{"formula": "Sr2Ta2O7", "sg": "Cmcm", "xc": "r²SCAN", "electron polaron level below the CBM [eV]": 0.94, "electron self-trapping energy [eV]": 0.13, "E_CBM − E_level for an electron self-trapped on tantalum [eV]": 0.94}
{"formula": "TlPaO3(100) surface", "sg": "Pm-3m, no. 221", "xc": "the study of adsorption in HSE06+D4 (starting from r2SCAN's structures)", "E_ads of CO (HSE06+D4) [eV]": -0.50}
{"formula": "MgZn15Si8O32", "sg": "C2, no. 5", "xc": "r2SCANh", "calculated bandgap energy [eV]": 4.5}
{"formula": "MoMn2P12", "sg": "C2/c, no. 15", "xc": "DD-r2SCANH with spin-orbit coupling", "smallest vertical gap relative to the band gap Eg, both from DD-r2SCANH [eV]": 0.29}
{"formula": "V3Ga2N(211) surface", "sg": "P4132, no. 213", "xc": "r²SCAN", "specific surface energy [J/m^2]": 2.0}
{"formula": "Bi10Te3", "sg": "R-3m, no. 166", "xc": "r²SCAN", "total magnetic moment per atom [μ_B/atom]": 0.0}
{"formula": "Mg2Ge3O8", "sg": "P63mc, no. 186", "xc": "HSE06", "cell volume per atom [Å3/atom]": 10}
{"formula": "Mg2GaSbN4", "sg": "Pmn21, no. 31", "xc": "HSE06", "hole Fermi surface complexity factor (HSE06)": 2.9, "smallest principal hole effective mass (HSE06) [m_e]": 0.84, "largest principal hole effective mass (HSE06) [m_e]": 6.06, "min[E_VB1(k) − E_VB2(k)] for the top two valence bands near the VBM (HSE06) [eV]": 0.01, "assured valence-band Fermi surface complexity factor Nv*K* from HSE06": 2.7, "assured DOS mass md* for holes from HSE06 [m_e]": 2.94}
{"formula": "LiNi2S2", "sg": "P-3m1, no. 164", "xc": "r²SCAN", "crystallographic density Dx [g cm⁻³]": 4.42, "ΔE vs. competing phases [meV/atom]": 90, "E_coh [eV per atom]": 4.04, "D(EF) [per eV per atom]": 0.72}
{"formula": "Ti(CO3)2", "sg": "P-3", "case": "(0001) surface", "xc": "r2SCAN+rVV10", "E_vac − E_VBM (semilocal DFT) [eV]": 8.04, "semilocal EA [eV]": 5.38}
{"formula": "Pb2WO5", "sg": "C2/m", "case": "(11-1) surface", "xc": "r2SCAN+U", "semilocal EA [eV]": 2.23, "E_vac − E_VBM (semilocal DFT) [eV]": 5.59}
{"formula": "Cs2Hg3Se4(123) surface", "sg": "Ibam, no. 72", "xc": "r2SCAN+rVV10", "specific surface energy [J/m^2]": 0.3}
{"formula": "Cs2Te4O9", "sg": "I-42d", "xc": "r²SCAN", "static dielectric constant ε0": 31}
{"formula": "CsCuO", "sg": "Cmcm", "xc": "r²SCAN", "cell volume per atom [Å3/atom]": 26, "observed": "volume 25.60 Å³/atom (diffraction)"}
{"formula": "InSi2Bi", "sg": "I-42d, no. 122", "xc": "r2SCAN+rVV10, with faces that a learned potential relaxed and DFT didn't", "5 nm particle formation energy from slabs optimized with a machine learning potential rather than DFT [eV per atom]": 0.473}
{"formula": "Na2Mg3F8(100) surface", "sg": "C2/m, no. 12", "case": "atoms: as cut", "xc": "r2SCAN+rVV10", "E_vac − E_VBM (semilocal DFT) [eV]": 6.09, "semilocal EA [eV]": -1.55}
{"formula": "AcAl12(321) surface", "sg": "I4/mmm, no. 139", "xc": "r²SCAN", "specific surface energy [J/m^2]": 1.0}
{"formula": "perovskite NdLuO3", "case": "O vacancy", "xc": "r2SCAN, against HSE06's band edges", "remark": "4f levels left out", "oxygen-vacancy donor ionization energy (EC − ED) [eV]": 2.26, "deepest defect level measured from the nearest band edge [eV]": 3.02, "acceptor ionization energy [eV]": 5.23}
{"formula": "BaPtSn3", "sg": "I4mm", "xc": "r²SCAN", "cell volume per atom [Å3/atom]": 27}
{"formula": "BaSrGdBiO6(-112) surface", "sg": "P-1, no. 2", "xc": "r2SCAN+rVV10", "specific surface energy [J/m^2]": 1.3}
{"formula": "Sr5La6Nb4O24", "sg": "C2/c, no. 15", "xc": "HSE06", "calculated bandgap energy [eV]": 4.8}
{"formula": "MnPt5(131) surface", "sg": "Cmmm, no. 65", "xc": "RPBE", "E_ads(H) from RPBE [eV]": -0.34, "*CH3 adsorption energy ΔE from RPBE [eV]": 1.26, "RPBE-calculated ΔE_ads(H) − ΔE_ads(CH3) [eV]": -1.60}
{"formula": "cinnabar (HgS)", "sg": "P3221", "case": "Na on Hg's site", "xc": "r2SCAN+rVV10, against HSE06's band edges", "deepest defect level measured from the nearest band edge [eV]": 0.30, "EC − ED [eV]": 1.91, "depth of the impurity acceptor level above the top of the valence band [eV]": 0.30}
{"formula": "Lu3C2Sb(0001) surface", "sg": "P63/mmc, no. 194", "xc": "r²SCAN", "remark": "on the Lu side of (0001), next to Lu", "activation barrier Ea for dissociative adsorption of H2(g) calculated with the r2SCAN functional [eV]": 0.115, "r²SCAN co-adsorption energy of adjacent H2 fragments [eV]": -1.54, "H2 dissociation TS energy (r2SCAN) [eV]": 0.11}